With DFT (PBE), we obtain for the (112̄0) face of TaVC₂ (space group R3̄m) (7.7 Å thin film) a surface energy of 3.21 J/m². With r2SCAN+D3(BJ), we obtain for a neutral S-on-W antisite (next to 3 S and 3 Se) in W2Mo2SSe7 (space group P3m1) (36-atom cell) a mean outward shift of the defect site's first shell of neighbours of 0.077 Å and a largest shift of a host atom of 0.155 Å. Calculations on CoNi₄Si₁₀ (space group C2/m) with MACE-MPA-0 (machine-learned potential) yield a formation energy of -0.39 eV per atom. With DFT (r2SCAN), we obtain for the point defect Ta_Nb in HfZrNbN₃ (space group Imm2) (11.1% Ta-doped) a lattice constant a of 3.182 Å, a lattice constant b of 4.495 Å, a lattice constant c of 9.632 Å, a mean distance from the doped site to its 6 nearest neighbours of 2.212 Å and a change in volume per atom of -0.027 %. With PBE+D3(BJ), we obtain for the point defect Cl_Se (site 1 of 2) in Mo₂SSe₂Te (space group P3̄m1) (1/12 substitution) a lattice constant a of 3.286 Å, a lattice constant c of 25.68 Å, a mean distance from the doped site to its 3 nearest neighbours of 2.482 Å and a change in volume per atom of -0.498 %. Calculations on the (110) surface of HfTiGe2Si2 (space group F222) (6.6 Å film) with DFT (PBE) yield a mean distance to the nearest neighbour of 2.513 Å, a distance between the film's outermost nuclei of 6.190 Å and a shortest distance between two atoms of 2.435 Å. Calculations on the (111) surface of fluorite-type CoSi2 (space group Fm-3m) (9.2 Å film) with PET-OMat-S (machine-learned potential) yield a surface energy of 1.29 J/m². With DFT (PBE), we obtain for ScAl2InN4 (space group Pmmm) (remark: doubtful) a hole mass (harmonic mean over directions) of 0.526 m_e. With DFT (r2SCAN), we obtain for the point defect Zn_In (next to 1 As and 3 P) in In₆P₅As (space group C222) (1/12 substitution) a lattice constant a of 5.884 Å, a lattice constant b of 17.74 Å, a lattice constant c of 5.894 Å, a mean distance from the doped site to its 4 nearest neighbours of 2.418 Å and a change in volume per atom of -2.147 %. With DFT (PBE), we obtain for the (100) surface of TiPtSi2 (space group Pmn21) (4.0 Å film) a surface energy of 1.13 J/m². With DFT (PBE), we obtain for the (11-20) surface of Sn2SiGe3 (space group P3m1) (6.4 Å film, hydrogen-capped) a surface energy relative to the bulk and H2 molecules of 0.289 J/m². With DFT (PBEsol), we obtain for CuH (space group P63mc) a volume of 7.8 Å³ per atom. In the lab, it shows a volume of 8.36 Å³/atom (diffraction). With DFT (PBEsol), we obtain for the (111) face of NaTh₃ (space group Pm3̄m) (14.3 Å thin film) (remark: doubtful) a density of states within about 0.2 eV of the Fermi level of 1.448 states/eV per atom. With vdW-DF-C09, we obtain for Na4CuPdF8 (space group P-1) a magnetic moment of 0.07 μB per atom. With DFT (PBEsol), we obtain for Co₂AgCu₂ (space group C2/m) a density of states within about 0.2 eV of the Fermi level of 0.935 states/eV per atom, a spin polarisation near the Fermi level of -66.33 % and a largest spin moment on one atom of 1.644 μB. With PBE+D3(BJ), we obtain for HfTiS2Se2 (space group Pm) a lattice constant a of 5.853 Å, a lattice constant b of 3.548 Å and a lattice constant c of 6.144 Å. Calculations on iron digermanide (space group I4/mcm) with DFT (PBE) (remark: not the ground state) yield a density of states within about 0.2 eV of the Fermi level of 0.455 states/eV per atom, a spin polarisation near the Fermi level of -17.23 % and a largest spin moment on one atom of 1.307 μB. In experiments on it, the ordered moment is 1 μB (for Fe, 4.2 K, approximate). With r2SCAN+D3(BJ), we obtain for an isolated sheet of In₂SeS (space group P3m1) (3 layers thick) (remark: doubtful) an electron affinity of 4.65 eV. With DFT (PBEsol), we obtain for the point defect Ba_Cs in CsAgF₃ (space group I4/mcm) (1/6 substitution) a substitution energy of -3.77 eV. With DFT (PBEsol), we obtain for half-Heusler lithium zinc phosphide a hole mass (harmonic mean over directions) of 0.218 m_e, a shear modulus (Hill average) of 55.07 GPa, a Young's modulus (Hill average) of 131.1 GPa, an elastic constant C11 of 135.1 GPa, an elastic constant C12 of 38.22 GPa and an elastic constant C44 of 59.97 GPa. Calculations on ZnTiMoO₆ (space group Cm) with DFT (LDA) yield a calculated smallest direct gap of 2.085 eV. Calculations on the (010) face of ditantalum pentoxide (space group Cmmm) (19.7 Å thin film) with DFT (PBE) yield a calculated band gap of 0.94 eV. Experiment gives bulk Ta2O5 (phase not stated) a band gap of 3.9 eV. With HSE06@PBE, we obtain for the (112̄0) face of Zn₂SSe (space group R3m) (3.9 Å thin film) a calculated band gap of 3.71 eV. Calculations on the (100) surface of GaAl (space group C2/m) (18.9 Å film) with DFT (PBEsol) yield a mean distance to the nearest neighbour of 2.832 Å, a distance between the film's outermost nuclei of 16.85 Å and a shortest distance between two atoms of 2.829 Å. With rVV10, we obtain for the point defect Va_N (q = 0) (next to 1 Ge and 2 Si) in Ge₃Si₃N₈ (space group P6̄) (28-atom supercell) (remark: doubtful) a net spin moment of the cell of 0.330 μB and a largest spin moment on one atom of 0.049 μB. Calculations on the (100) surface of MnSeO3 (space group Pnma) (6.0 Å film) with DFT (r2SCAN) (remark: not the ground state) yield a magnetic moment of 1.00 μB per atom. With DFT (PBE), we obtain for the (001) face of rock-salt hafnium(III) nitride (13.6 Å thin film) a work function of 2.32 eV. Experimentally, HfN (Fm-3m) has a work function of 3.7 eV. Calculations on Al5Sb2P2As (space group C2) with DFT (PBE) yield a mean distance from P to its 4 nearest neighbours of 2.410 Å and a mean distance from Sb to its 4 nearest neighbours of 2.665 Å. With DFT (LDA), we obtain for NiAl3 (space group C2/m) a density of states within about 0.2 eV of the Fermi level of 0.449 states/eV per atom and a mean Fermi velocity of 6.599 10⁵ m/s. Calculations on CdMgZnO₃ (space group P1) with DFT (LDA) (remark: doubtful: it includes the strain energy of another functional's geometry) yield a formation energy of -1.90 eV per atom. With DFT (PBEsol), we obtain for alpha-germanium(II) telluride (space group R3m) (-1.6% biaxial strain in the (0001) plane) a lattice constant a of 4.096 Å and a lattice constant c of 10.57 Å. Measurements on unstrained GeTe (rhombohedral, R3m) find a = 4.156, c = 10.663 Å. Calculations on Sb substituting for Sn (site 2 of 2) in Ag3Au3Sn2 (space group P-6m2) (1 in 6) with DFT (PBEsol) (remark: doubtful) yield a density of states within about 0.4 eV of the Fermi level of 0.275 states/eV per atom.